First-principles data

PBE0 gives ordered InP<sub>0.8</sub>As<sub>0.2</sub> [#44] a theoretical min. direct gap of 1.545 eV.
HSE06@PBE gives ordered In<sub>0.5</sub>Ga<sub>0.5</sub>AlO<sub>3</sub> [#8] (under uniaxial strain of -1% in the [100] direction) a theoretical min. direct gap of 4.631 eV.
BLYP gives ordered In<sub>1.5</sub>Al<sub>0.5</sub>O<sub>3</sub> [#146] a theoretical min. direct gap of 1.997 eV.
In experiments on TiO2 (P42/mnm), the smallest direct gap is 3.2 eV (rutile). HSE06 gives rutile titanium dioxide a theoretical min. direct gap of 3.184 eV.
HSE06@PBE gives a sheet of YInTe2Cl2 a theoretical min. direct gap of 2.681 eV.
Experimentally, BaCd2P2 (P-3m1) has a band gap of 1.46 eV (powder, photoluminescence). SCAN predicts that BaCd<sub>2</sub>P<sub>2</sub> [#164] has a theoretical min. direct gap of 1.048 eV.
GW (G0W0 from PBEsol) gives Cs2AlGaS4 [C2] (-1.2% biaxial strain in the (001) plane) a theoretical min. direct gap of 5.017 eV.
HSE06@PBE predicts that ordered Ga<sub>0.5</sub>Al<sub>0.5</sub>N [#156] (under uniaxial strain of -1.5% in the [1-100] direction) has a theoretical min. direct gap of 4.184 eV.
HSE06@PBE predicts that HfSnO<sub>4</sub> [#115] (P = 3 GPa) has a theoretical min. direct gap of 3.514 eV.
GW (G0W0 from PBE) predicts that KH<sub>2</sub>PO<sub>3</sub>S [#8] (under biaxial strain of +1% in the (010) plane) has a theoretical min. direct gap of 7.387 eV.
BLYP predicts that GeTiO<sub>4</sub> [#216] (lattice fixed to that of GeSiO<sub>4</sub>) has a theoretical min. direct gap of 5.431 eV.
LDA predicts that AsNbO<sub>4</sub> [#2] has a theoretical min. direct gap of 2.182 eV.